Calculated properties

r2SCAN+rVV10 gives rock-salt CrS a volume of 16 Å3/atom. In experiments on CrS (P63/mmc), the volume is 14.81 Å³/atom (diffraction).

r2SCAN fit to orders, Monte Carlo gives MnCN2 (R-3m, #166) (transition: Néel) a T_N (fit to magnetic configurations) of 94 K.

r²SCAN gives Mn2RuBe3 (P-3m1, #164) a formation energy of -0.2 eV per atom.

HSE06 gives PbMg2F6 (C2/m, #12) a formation energy of -3.2 eV per atom.

BEEF-vdW gives L12 TiNi3 (Pm-3m) a volume of 12 Å3/atom. As measured, TiNi3 (P63/mmc) has a volume of 11.67 Å³/atom (diffraction).

r²SCAN gives Fe4Pt (I4/m, #87) a bulk elastic modulus of 197 GPa.

PBE+U predicts that trirutile-type LiMgFeF6 (P42nm, #102) has a maximum atomic magnetic moment μ_max of 4.04 μ_B, a J_s of 0.00 T and an energy change from FM to the most stable non-FM ordering of -1 meV per magnetic atom.

r2SCAN+U gives K12Fe24O41 (Cm) a calculated energy band gap of 1.3 eV.

PBE gives Rb2LiCuCl4 (Fddd, #70) a crystallographic density D_x of 2.81 g/cm3, a formation energy ΔE_cp relative to the most competing phases of 25 meV/atom and an energy of cohesion of 3.11 eV per atom.

r2SCAN+rVV10 gives RbMn2ScS4 (Cmme) a largest altermagnetic band splitting of 0.45 eV, a mean altermagnetic spin-splitting energy ⟨ΔE⟩ of 0.183 eV and a stabilization energy of the best altermagnetic state over the best non-altermagnetic state of 0.6 meV per magnetic atom.

r²SCAN gives Ag7ZrF15 (Cm) a formation energy of -1.9 eV per atom.

r2SCAN+rVV10 gives CsSb4O6Cl (P6/mmm, #191) a formation energy of -1.5 eV per atom.

r²SCAN gives RbGeCl3 (R3c, #161) a formation energy of -1.5 eV per atom.

r²SCAN gives Li6Pt2Sn (R-3m) a net spin moment of 0.0 μB per atom.

r2SCANh predicts that Li3B3N4 (Pbcm, #57) has a volume of 8 Å3/atom.

r²SCAN gives NaSr2LaTe4 (P2/m, #10) a volume of 36 Å3/atom.